Computed values

crystal	space group	functional	remark	result	experiment
Bi2I3Cl3	Fdd2, No. 43	r²SCAN+rVV10	-	volume 38 Å³/atom	-
MgCd2WO6	C2/m	HSEsol	-	theoretical least direct gap 3.98 eV; density 7.83 g/cm³; energy above competing phases 27 meV/atom	-
Li10Mn2O7	P-1, No. 2	PBE	-	density 2.67 g/cm³; energy above competing phases 68 meV/atom; cohesive energy 4.13 eV/atom	-
BaMg2In2N4	P-3m1, No. 164	r²SCAN	-	volume 15 Å³/atom	-
HfNi3H4	Pmn2_1, No. 31	r²SCAN	-	formation energy -0.2 eV/atom	-
ZnGaAlTe4	I-4, No. 82	r²SCAN+rVV10	-	density 5.27 g/cm³; energy above competing phases 1 meV/atom; cohesive energy 3.14 eV/atom	-
Ba3Cu2S2F4	Fmmm, No. 69	r²SCAN	-	density 4.98 g/cm³; energy above competing phases 9 meV/atom; cohesive energy 4.91 eV/atom	-
Ni2BrCl3	R-3m, No. 166	r²SCAN+U	-	net magnetic moment 0.7 μB/atom	-
Na7Li	Fm-3m, No. 225	r²SCAN	-	net magnetic moment 0.0 μB/atom	-
Rb2GeTe5	I4/mcm, No. 140	r²SCAN+rVV10	-	volume 36 Å³/atom	-
Ni6Ge2B	P-62m, No. 189	r²SCAN	-	volume 11 Å³/atom	-
Mn2FeO3	C2/c	r²SCAN+U	-	largest atomic moment 4.25 μB; magnetisation 0.00 T; lead of parallel spins over the best other order -62 meV per magnetic atom	-
BaAl2ThO6	P4/mmm	r²SCAN	-	theoretical band gap 4.4 eV	-
LiCoSn4	I4/mcm, No. 140	r²SCAN	-	volume 20 Å³/atom	-
jacutingaite-type HgPd2Se3	-	r²SCAN+rVV10	-	density 8.71 g/cm³; cohesive energy 3.33 eV/atom; states at Fermi level 0.139 per eV per atom	-
K9V2P4F5	I4mm, No. 107	r²SCAN	-	volume 26 Å³/atom	-
U2Fe3Si5	Ibam, No. 72	r²SCAN	-	net magnetic moment 0.0 μB/atom	-
La2GdO4Cl	P4/mmm, No. 123	r²SCAN+rVV10	-	volume 18 Å³/atom	-
TiPdGe	P2_1/m, No. 11	r²SCAN	-	volume 16 Å³/atom	TiPdGe (P-62m): volume 15.52 Å³/atom (293 K, diffraction)
Ni2PtO4	Cmmm	r²SCAN+U	-	lead of parallel spins with both orders on one structure -85.9 meV per magnetic atom; change of the lead of parallel spins for each 1% more volume 3.13 meV per magnetic atom; excess volume of parallel spins over the opposed order 0.93 %; size of the moments with parallel spins over that in the opposed order 1.03; share of the antiparallel order's lead that 1% more volume takes away 3.6 %; lead of the antiparallel order, with both orders on one structure 86 meV per magnetic atom	-
K2PtAs2	Pnma, No. 62	r²SCAN	-	volume 32 Å³/atom	-
RbFeBeAs2	Cmme, No. 67	r²SCAN+rVV10	-	formation energy -0.4 eV/atom	-
diiron nitride	P-1, No. 2	r²SCAN	-	largest atomic moment 2.90 μB; magnetisation 1.19 T; size of the spin polarisation at Fermi level 33 %; lead of parallel spins over the best other order -46 meV per magnetic atom	Fe2N (Pbcn): ordered moment 0.06 μB (for Fe, average moment per Fe); Fe2N (ζ, Pbcn): saturation moment per atom 0.033 μB
CsAgHgSe2	Cmme, No. 67	r²SCAN	-	electronic permittivity by r2SCAN 6.80	-
SrLaTiO4	C2/m, No. 12	r²SCAN	-	formation energy -3.4 eV/atom	-
europium(III) oxybromide	P4/nmm, No. 129	r²SCAN+rVV10	-	formation energy -2.7 eV/atom	-
AgBaYTe3	Cmcm	r²SCAN	-	shear modulus 18 GPa; Young's modulus 47 GPa	-
ScMoN3	Pnma	r²SCAN	-	bulk modulus 253 GPa	-
PaSe2Cl	P21/m	HSE06	-	theoretical band gap 1.1 eV	-
bismuth(III) oxyiodide	Cmcm, No. 63	DD-r²SCANH with spin-orbit coupling	-	theoretical band gap 2.2 eV	BiOI (P4/nmm): band gap 1.76 eV (indirect)
hexagonal holmium manganite	P6_3cm, No. 185	r²SCAN	4f moments left out; the magnetic order is undecided	net magnetic moment 0.3 μB/atom	-
fergusonite lutetium orthoniobate	-	PBE	-	volume 12 Å³/atom	-